compound, symmetry, measured, theory, remark, result
Sr₆SnGeO₂, Fm3̄m, -, LDA, -, volume 24.7 A^3/atom
La₃Bi₂Se, Immm, -, PET-OMAD-S (machine-learned potential), -, enthalpy of formation -1.23 eV per atom
D019 Ti₃Ga, P6₃/mmc, volume 16.54 Å³/atom (diffraction), r²SCAN, -, volume 16.2 A^3/atom
InTaF₆, Fm3̄m, -, r²SCAN, -, enthalpy of formation -3.10 eV per atom
RuAl₂, Fddd, "band gap 0.3 eV (polycrystal, 95% dense, Arrhenius fit of resistivity above 500 K)", N12-SX, -, calculated bandgap energy 0.76 eV
YSc₃O₈, Cm, -, MACE-MPA-0 (machine-learned potential), without LO-TO splitting, highest Γ-point phonon frequency 865 1/cm
CrWPt₁₀, I4/mmm, -, r²SCAN, -, average DOS within approximately ±0.4 eV of the Fermi level 1.033 states/eV per atom; spin polarization around the Fermi energy -4.47 %; ω_max(Γ) of the simulation cell 265.3 1/cm; highest spin magnetic moment among all atomic sites 2.397 μB; ΔE_mix vs. P4/mmm CrPt₅ and P4/mmm WPt₅ -6.202 meV per atom
BaMg₂Zn₂, I4/mmm, -, GGA-PBEsol, -, "average DOS within approximately ±0.2 eV of the Fermi level 0.767 states/eV per atom; Drude plasma energy ħω_p averaged over directions 5.231 eV; ab-plane unscreened plasma frequency 5.309 eV; ħω_p,c 5.072 eV; orientationally averaged ρλ figure of merit 11.78 10⁻¹⁶ Ω m²; product of resistivity and electron mean free path in the ab plane 10.58 10⁻¹⁶ Ω m²"